We ran DFT-PBEsol on rhombohedral BrMn2P in #166 (remark: not the ground state) and found that its magnetization M is 1.4 μ_B/atom.

We ran DFT-PBE on monoclinic CaEuMn4P4 in #10 and found that its magnetization M is 1.5 μ_B/atom.

When PbVGe2 in P4/mmm is calculated with optB86b-vdW, the magnetization M is 0.4 μ_B/atom.

When L12 Fe3Ga in #221 (-1.6% [001] uniaxial strain) is calculated with DFT-PBE, the magnetization M is 1.7 μ_B/atom.

When tetragonal BaCaO6Ru2 in #123 (using the BaSrRu2O6 cell parameters) is calculated with DFT-PBE (remark: doubtful), the magnetization M is 0.4 μ_B/atom.

We ran DFT (LDA) on FePd in Pm-3m (at 4.5 GPa) (remark: not the ground state) and found that its magnetization M is 1.6 μ_B/atom. As measured, Fe0.5Pd0.5 (alloy, Fm-3m) at ambient pressure has a saturation moment per atom of 1.604 μB.

When MnNiAs2 in P-3m1 (-3.6% biaxial strain in the (0001) plane) is calculated with optB88-vdW (remark: not the ground state), the magnetization M is 0.5 μ_B/atom.

When a 2D sheet of Hf2Se6V is calculated with DFT-PBE, the magnetization M is 0.1 μ_B/atom.